First-principles data

r2SCAN predicts that Ta2NbVC3 (Cm) (lattice parameters set to Ta2HfVC3 values) has a theoretical band gap of 0.00 eV.
PBEsol gives CeZnPO (R-3m) (biaxial ε_∥ = -0.75%, (10-10) plane) a theoretical band gap of 0.00 eV.
HSE06+D3(BJ) gives VTe2 (R3m) (at 0.5 GPa) a theoretical band gap of 0.00 eV.
rev-vdW-DF2 gives PbBi2S4 (R-3m) (biaxial ε_∥ = -3%, (0001) plane) a theoretical band gap of 0.83 eV.
Experiment gives unstrained SnSe (orthorhombic (GeS-type, Pnma)) a band gap of 0.99 eV (single crystal, 20 K, x-polarised optical absorption). r2SCAN+rVV10 predicts that SnSe (P21/m) (-1% uniaxial strain along [100]) has a theoretical band gap of 0.47 eV.
As measured, unstrained ZnSiAs2 (I-42d) has a band gap of 1.74 eV. GW (G0W0@HSE06) gives chalcopyrite ZnSiAs2 (I-42d) (-2.4% biaxial strain in the (110) plane) a theoretical band gap of 1.58 eV.
LAK predicts that SrPb2SnTe3S (Pm) (uniaxially strained by -1% along [100]) has a theoretical band gap of 0.96 eV.
HSE12s gives Sn4PbGe3Se2Te6 (Pm) a theoretical band gap of 0.38 eV.